Calculated properties

r2SCAN gives AlGa2BAs4 (Cm, #8) a mh* (harmonic average over directions) of 0.171 m_e. PBE predicts that VTaO5 (Pmn21, #31) (on the lattice of TaNbO5) has a theoretical E_gap of 1.5 eV. B3LYP predicts that TiZrBa2O6 (Fm-3m, #225) (+0.5% biaxial strain in the (001) plane) has a theoretical E_gap of 4.2 eV. Experimentally, unstrained TiZrBa2O6 (alloy, Pm-3m) has a band gap of 3.3 eV (diffuse reflectance). LDA gives C15 V2Zr a DOS within ~0.2 eV of EF of 1.698 states/eV per atom. PBEsol predicts that ZrSrO3 (Imma, #74) (+1.2% shear strain between [010] and [001]) has a nearest-neighbor distance averaged over all atoms of 2.165 Å, a shortest Zr–neighbor distance in the first coordination shell of 2.085 Å and a longest center-to-vertex distance in the Zr coordination polyhedron of 2.094 Å. PBE predicts that Cu6PtRh (P-6m2, #187) has a lattice parameter along the a axis of 5.256 Å, a lattice parameter c of 4.259 Å, a mass density of 11.07 g/cm3 and a nearest-neighbor distance averaged over all atoms of 2.596 Å. PBE+D3(BJ) predicts that ordered Bi2Se1.5Te1.5 (Pm, #6) (+1.5% biaxial strain in the (001) plane) has a longest center-to-vertex distance in the Te coordination polyhedron of 3.345 Å and an ε⊥ (normal to the (001) plane) of -1.692 %. PBE+D2 gives κ-AlFe3C a magnetic moment per atom of 0.6 μ_B/atom. PBEsol gives ordered Ga0.5Al1.5O3 (R3, #146) a theoretical E_gap of 4.8 eV. In experiments on Ga0.5Al1.5O3 (alloy, R-3c), the band gap is 7.88 eV (film, XPS energy-loss onset). r2SCAN gives NiPtCo2Si4 (Pm, #6) a mass density of 8.036 g/cm3, a nearest-neighbor distance averaged over all atoms of 2.279 Å, a lattice parameter along the a axis of 5.146 Å, a unit-cell edge length b of 3.337 Å, a lattice parameter c of 5.824 Å and a conventional unit-cell parameter β of 90.32 deg. LDA predicts that cubic perovskite MnRbF3 has a V/N of 14 A^3/atom. PET-MAD-S 1.6 (machine-learned potential) gives NbWO4 (Cmmm, #65) (+4.5% biaxial strain in the (001) plane) a lowest optical-branch frequency at the BZ center (negative for an imaginary mode) of 157.7 cm-1. PBE predicts that AlSi2NbO8 (I-4m2) has a mass density of 4.242 g/cm3, a nearest-neighbor distance averaged over all atoms of 1.692 Å, a lattice parameter along the a axis of 6.295 Å, a lattice parameter c of 6.007 Å and a mean distance d_avg of the 8 nearest atoms from the Al site of 2.122 Å. MACE-MPA-0 (machine-learned potential) gives Ti2CSi (R-3m) (+1.5% biaxial strain in the (10-10) plane, other dimensions held) a strain energy of 6.343 meV per atom and a mean biaxial stress (tension positive) of 5.009 GPa. PBEsol gives L11 CuNi (R-3m, #166) a formation energy from the elements of 0.0 eV atom⁻¹. r²SCAN+D3(BJ) gives Sn2SSe3 (P-3m1) (+0.5% biaxial strain in the (0001) plane) a theoretical E_gap of 1.0 eV.